Calculated properties

Cr1 O4 Ta1 (#31), spin polarization neglected / PBEsol / a: 2.969 angstrom / lattice parameter b: 9.502 angstrom / cell length c: 4.724 angstrom / volumetric mass density: 7.399 g/cm³ / average distance from each atom to its closest neighbor: 1.890 angstrom
Au1 Pb4 Rh1 (#97), ε = +1.6% along [110], all other strain components zero / PBEsol / density of states N(E) averaged over approximately EF ± 0.2 eV: 0.533 states/eV per atom / energy relative to the unstrained structure: 1.902 meV per atom / σ (uniaxial, tension positive): 1.649 GPa
Cd1 Mg2 O6 Zn3 (#8) / HSE06@PBE / calculated bandgap energy: 2.87 eV
wurtzite GaN (P63mc), on the lattice of AlN / HSE06 / calculated bandgap energy: 4.02 eV [experiment: unstrained GaN (P63mc): band gap 3.5 eV (bulk)]
As1 Mo1 P1 (#36), +2.4% uniaxial strain parallel to [100] / PBE / volume per atom: 16.2 Å3/atom
Ga2AlPAs2 (I-4m2) / GFN1-xTB (tight binding) / volume per atom: 22.7 Å3/atom
Ba3 Mn2 O8 (#166), +0.5% uniaxial strain parallel to [0001] / PBEsol / effective mass of electrons: 1.64 m0
Se1 Te3 Zn4 (#115) / WC / effective mass of electrons: 0.08 m0
Al1 In1 O3 (#12) / WC / calculated bandgap energy: 2.14 eV
Li2 O6 Os1 Ta1 (#146) / PBE / density of states N(E) averaged over approximately EF ± 0.2 eV: 0.269 states/eV per atom / spin polarization around the Fermi energy: 33.22 % / maximum spin magnetic moment on a single atom: 1.805 μB
N2 Si1 Zn1 (#160), at p = 5 GPa / GW (G0W0@PBE) / calculated direct band gap: 2.209 eV
Al5 Pt1 (#123) / PBE / volumetric mass density: 5.728 g/cm³ / average distance from each atom to its closest neighbor: 2.772 angstrom / a: 2.869 angstrom / cell length c: 11.62 angstrom / ⟨d⟩ from the Pt site to its 12 NNs: 2.746 angstrom
WP2 (Cmc21), +0.5% biaxial strain in the (100) plane / PBE / density of states N(E) averaged over approximately EF ± 0.2 eV: 0.185 states/eV per atom / energy relative to the unstrained structure: 0.955 meV per atom / mean in-plane stress σ∥ (positive = tensile): 2.024 GPa
Co1 Fe1 (#166) / r2SCAN / magnetic moment: 2.22 μB per atom [experiment: Co1 Fe1 (CsCl type (B2), Pm-3m): saturation moment per atom 2.35 μB (atomically ordered)]
WMoSe4, sheet / PBE / E_vac − E_VBM: 5.24 eV
cubic WO3 / r2SCAN / K0: 256 GPa [experiment: WO3 (P21/c): bulk modulus 27 GPa]
Bi2 Mg2 Yb1 (#164), +2.4% biaxial strain in (0001), no Poisson relaxation / PBE / average distance from each atom to its closest neighbor: 3.068 angstrom / shortest center-to-vertex distance in the Bi coordination polyhedron: 2.998 angstrom / d_max from Bi to its first coordination shell: 3.349 angstrom
Bi1 Cr1 O3 (#99), at p = 6 GPa / SevenNet-0 (machine-learned potential) / volume per atom: 11.9 Å3/atom [experiment: Bi1 Cr1 O3 (C2/c) at ambient pressure: volume 11.78 Å³/atom (7 K, diffraction)]
Mo2 Ta1 W5 (#6), +2% biaxial strain in (010), no Poisson relaxation / MACE-MPA-0 (machine-learned potential) / energy relative to the unstrained structure: 28.68 meV per atom / mean in-plane stress σ∥ (positive = tensile): 13.23 GPa
Fe3 K1 Mn4 O12 (#204) / PBE+U / magnetic moment: 0.05 μB per atom
Pd2 Se1 Te1 (#187), at p = 1 GPa / PBEsol / a: 4.255 angstrom / cell length c: 17.63 angstrom / volumetric mass density: 7.562 g/cm³ / average distance from each atom to its closest neighbor: 2.507 angstrom / shortest center-to-vertex distance in the Te coordination polyhedron: 2.456 angstrom / d_max from Te to its first coordination shell: 2.594 angstrom
Cr2 Na2 O6 Sn1 (#12) / PBE+U / magnetic moment: 0.55 μB per atom
F1 Mn1 O5 Sc1 Sr2 (#47), lattice parameters set to Sr2GaMnO5F values / PBE (remark: doubtful) / density of states N(E) averaged over approximately EF ± 0.2 eV: 0.086 states/eV per atom / spin polarization around the Fermi energy: 97.58 %
SbAgSn2Bi2 (P-6m2) / PET-OMat-S (machine-learned potential) / volume per atom: 28.1 Å3/atom